DFT results

* MgInCl5 (Immm): HSE06 calculated direct gap Eg,dir 3.540 eV, median photon energy hν for optical transitions 10.42 eV
* AlB5N6 (P3m1, No. 156), at 9 GPa: PBE0@PBE calculated direct gap Eg,dir 6.758 eV
* CsS2Sc (P63/mmc, No. 194), at 1 GPa: HSE06 calculated direct gap Eg,dir 3.621 eV
* MgN2Si (Cm, No. 8), at the lattice parameters of MgGeN2: evGW0@r2SCAN calculated direct gap Eg,dir 4.094 eV [experiment: MgN2Si (Pna21): smallest direct gap 6.35 eV (film, optical transmittance)]
* C6H4BCl3N2Se (C2/m, No. 12): HSE06+D3(BJ) calculated direct gap Eg,dir 2.525 eV, hole effective mass (harmonic mean over directions) 2.338 m_e
* Cd3Mg3S2Se4 (P3m1): HSE06 calculated direct gap Eg,dir 2.262 eV, hole effective mass (harmonic mean over directions) 0.519 m_e
* BaTeF6 (C2): r2SCAN calculated direct gap Eg,dir 5.045 eV
* NaS2Sb (C2/m, No. 12), under biaxial strain of +3% in the (001) plane, other dimensions fixed: r2SCAN calculated direct gap Eg,dir 0.649 eV [experiment: NaS2Sb (alloy, Fm-3m): smallest direct gap 2.0 eV (film, optical absorption)]
* SrCaLa2Ag2S6 (Pm): PBEsol calculated direct gap Eg,dir 1.235 eV
* KAlTe2 (P42/m), -1.5% biaxial strain in the (001) plane: r2SCAN calculated direct gap Eg,dir 2.649 eV
* C2O6P2S2 (C2/c, No. 15), at 6 GPa: HSE06+D3(BJ) calculated direct gap Eg,dir 2.765 eV, hole effective mass (harmonic mean over directions) 0.972 m_e
* Ga2O3 (Pnma): HSE06+D3(BJ) calculated direct gap Eg,dir 3.464 eV [experiment: Ga2O3 (β, C2/m): smallest direct gap 4.9 eV (ARPES)]
* AlN5Sc3Y (Imm2, No. 44): r2SCAN calculated direct gap Eg,dir 1.090 eV
* InO3Sb (Pnma, No. 62), under +2.4% shear between [010] and [001]: HSE06 calculated direct gap Eg,dir 3.036 eV, energy difference ΔE with respect to the unstrained lattice 2.001 meV per atom, shearing stress (τ) 1.983 GPa
* KSnAs (P63mc), +2% biaxial strain in the (10-10) plane: WC calculated direct gap Eg,dir 0.456 eV
* F8TlV (Amm2, No. 38): M06-SX calculated direct gap Eg,dir 4.732 eV
* Au3S3TeV (R3m, No. 160): DD-RSH-CAM calculated direct gap Eg,dir 1.529 eV
* C6H8N2 (P21/c, No. 14): evGW0@r2SCAN calculated direct gap Eg,dir 5.985 eV
* GeO4Zr (I41/a, No. 88), under +6.75% shear between [100] and [001]: r2SCANh calculated direct gap Eg,dir 5.600 eV
* C9Si2Sn (P-4m2, No. 115), +3.6% strain applied along the [110] axis: HSE06 (remark: doubtful) calculated direct gap Eg,dir 0.852 eV
* OSn (Pmn21, No. 31): PBEsol+D3 calculated direct gap Eg,dir 1.887 eV [experiment: OSn (P4/nmm): smallest direct gap 2.27 eV]
* C6H4ClP3 (P-1): LDA calculated direct gap Eg,dir 0.807 eV
* wurtzite AlN (P63mc): HSEsol calculated direct gap Eg,dir 5.575 eV, hole effective mass (harmonic mean over directions) 0.668 m_e [experiment: band gap 6.0 eV (hexagonal)]
* Al5AsInSb5 (P3m1, No. 156): r2SCAN calculated direct gap Eg,dir 0.835 eV
* O3Sc2 (Pbca, No. 61): DD-r2SCANH calculated direct gap Eg,dir 6.690 eV [experiment: O3Sc2 (cubic, Ia-3): band gap 6.0 eV]
* ordered Mg0.4Zn0.6O (Imm2, No. 44), under biaxial strain of -4.5% in the (001) plane, other dimensions fixed: revTPSS calculated direct gap Eg,dir 1.699 eV [experiment: Mg0.4Zn0.6O (alloy, wurtzite, P63mc): optical gap 4.35 eV (film, 298 K, direct-gap plot, excitonic edge, barrier layer, optical transmittance)]
* BrGaO3Pb2 (P4/nmm, No. 129), at 9 GPa: ωB97X calculated direct gap Eg,dir 6.831 eV
* PbSnTeSe (Pmm2), -1.5% uniaxial strain along [100], other dimensions held: CAM-B3LYP calculated direct gap Eg,dir 2.691 eV
* CuIn2PSe2 (I-4m2, No. 119): HSE06 calculated direct gap Eg,dir 0.795 eV
* Cd2OTe (I-42d, No. 122): HSE06 calculated direct gap Eg,dir 0.606 eV
* ordered Sr0.5Ca0.5Te2 (P4/nbm, No. 125), +0.8% strain applied along the [110] axis: HSE06 calculated direct gap Eg,dir 1.765 eV, energy difference ΔE with respect to the unstrained lattice 0.580 meV per atom, longitudinal stress in uniaxial tension (+) or compression (−) 0.735 GPa
* C4H12Ag2N4O8Pt (P21/c, No. 14), at 1.5 GPa: HSE06+D3 calculated direct gap Eg,dir 2.681 eV